Computed values

GePb2C2Sn (space group I-4m2); HSE06; volume 21.9 Å³ per atom
monoclinic ordered Sn0.5Ge0.5O2 (space group P2/c, #13); r2SCAN+D3(BJ)-ATM; volume 10.4 Å³ per atom
tetragonal ordered LiBeP0.5Sb0.5 (space group P4mm, #99); PET-OMat-S (machine-learned potential); volume 15.4 Å³ per atom
tetragonal RhPt3 (space group P4/mmm, #123); PBEsol; volume 14.7 Å³ per atom
Na2Au2Ba2Te3Se (space group P1); PET-OMat-S (machine-learned potential); volume 35.4 Å³ per atom
monoclinic AuCu3O2 (space group P2, #3); HSE06; volume 14.2 Å³ per atom
GaSb, (111)-plane biaxial strain: -1.2%; PET-MAD-S 1.6+D3(BJ) (machine-learned potential); volume 27.9 Å³ per atom
rhombohedral Ti2IrAl3 (space group R-3m, #166); TM; volume 15.2 Å³ per atom
hexagonal SrPd2In (space group P6_3/mmc, #194), -1% [11-20] uniaxial strain; HSEsol; volume 23.0 Å³ per atom
tetragonal PdNi2Ga (space group P4/mmm, #123); BLYP; volume 13.5 Å³ per atom
hexagonal FeCo4Mn (space group P6/mmm, #191), -1.2% [0001] uniaxial strain; PBEsol (remark: doubtful); volume 10.5 Å³ per atom
cubic Cs6OTe2 (space group Fm-3m, #225); r2SCAN+D3(BJ)-ATM; volume 42.0 Å³ per atom
monoclinic Ta6C5 (space group C2/m, #12), (001)-plane biaxial strain: +2%; PBEsol; volume 12.1 Å³ per atom
beta-Sn (space group I4_1/amd, #141); HSE06; volume 27.3 Å³ per atom [experimental value: volume = 27.06 Å³/atom (298 K, diffraction)]
monoclinic CaAl2O4 (space group P2_1/m, #11), -2.4% [100] uniaxial strain; r2SCAN-L; volume 10.2 Å³ per atom [experimental value: unstrained CaAl2O4 (P21/c): volume = 12.76 Å³/atom (diffraction)]
cubic Tl2NaIrF6 (space group Fm-3m, #225); r2SCAN; volume 15.4 Å³ per atom
AlGa2B6 (space group R-3m); r2SCAN; volume 9.1 Å³ per atom
monoclinic Pt2Cu2AsPS4 (space group Cm, #8), pressurized to 12 GPa; LDA; volume 15.3 Å³ per atom
trigonal SrAu2AgZn2 (space group P-3m1, #164); PBEsol+D3; volume 19.4 Å³ per atom
rhombohedral ordered Mg0.25Cd0.5Zn0.25Te (space group R3m, #160); r2SCAN; volume 33.2 Å³ per atom
hexagonal LaNi3Cu2 (space group P6/mmm, #191), (0001)-plane biaxial strain: -2.4%; HSE06; volume 14.2 Å³ per atom
tetragonal Lu2S (space group P4/nmm, #129); r2SCAN; volume 23.0 Å³ per atom
IrPtGeSi (space group Pmc21); r2SCAN; volume 15.3 Å³ per atom
cubic GeTe (space group Fm-3m, #225); LAK; volume 28.5 Å³ per atom [experimental value: volume = 27.27 Å³/atom (diffraction)]